crystal & space group & case & functional & remark & result & lab value \\
\hline
AlGaAsSb & R3m & - & HSE06@PBE & - & calculated minimum direct energy gap 0.838 eV & - \\
antimony telluride & - & two-dimensional crystal & PBE+D4 & - & E$_{form}$ 0.0 eV atom⁻¹ & - \\
carbon & - & two-dimensional crystal, uniaxial strain of +1% in the sheet plane, transverse to the shortest primitive vector & HSE & - & calculated band-gap energy 0.0 eV & - \\
CuNi & Pm-3m & - & GGA-PBE & - & D(E$_{F}$) 1.479 states/eV per atom; average electron speed at the Fermi level 1.878 10⁵ m/s; highest spin magnetic moment among all atomic sites 0.081 Bohr magnetons & - \\
AlGaN$_{2}$ & P3m1 & -2% (0001) biaxial strain & PET-OMat-S (machine-learned potential) & without LO-TO splitting & highest-frequency Γ mode without LO–TO splitting 706 cm^-1 & - \\
Ti$_{2}$CaSrO$_{6}$ & I-42m & -2.4% (001) biaxial strain & GGA-PBEsol & without LO-TO splitting & highest-frequency Γ mode without LO–TO splitting 842 cm^-1 & - \\
Zn$_{3}$Be$_{2}$S$_{4}$Se & R3m & - & PET-MAD-S 1.6+D3(BJ) (machine-learned potential) & - & incompressibility 80 GPa & - \\
HgInB$_{2}$C$_{2}$ & P-3m1 & - & rVV10 & without LO-TO splitting & highest-frequency Γ mode without LO–TO splitting 763 cm^-1 & - \\
Re2MoO9 & P4/mmm & -1.2% biaxial strain in the (001) plane & PET-MAD-S 1.6 (machine-learned potential) & - & atomic volume 13 Å³ per atom & - \\
PbCsBr$_{2}$Cl & P4/mmm & - & AM05 & - & calculated minimum direct energy gap 1.570 eV & PbCsBr2Cl (alloy, Pnma): band gap 2.59 eV \\
SnSeTe & P6$_{3}$mc & at 1 GPa & PBE+D3(BJ) & - & electronic DOS in a window of about ±0.2 eV centered on the Fermi energy 0.567 states/eV per atom & - \\
AlInLaScO$_{6}$ & R3 & - & AM05 & doubtful: it includes the strain energy of another functional's geometry & E$_{form}$ -2.8 eV atom⁻¹ & - \\
PtFeAs & P-62m & -3.6% (0001) biaxial strain & GGA-PBE & - & total magnetic moment per atom 0.9 μB per atom & - \\
TiSO$_{5}$ & Pnma & - & PBE0 & - & calculated minimum direct energy gap 4.324 eV & - \\
Si$_{4}$Ge$_{3}$C & P-43m & +3% (111) biaxial strain & GGA-PBEsol & - & lattice parameter a 5.317 Å; volumetric mass density 3.785 g/cc; average nearest-neighbor distance 2.162 Å; shortest bond length from Ge to its first coordination sphere 2.370 Å; longest center-to-vertex distance in the Ge coordination polyhedron 2.417 Å; (111) out-of-plane strain -1.303 % & - \\
GaKSSe & P-6m2 & - & rVV10 & without LO-TO splitting & highest-frequency Γ mode without LO–TO splitting 331 cm^-1 & - \\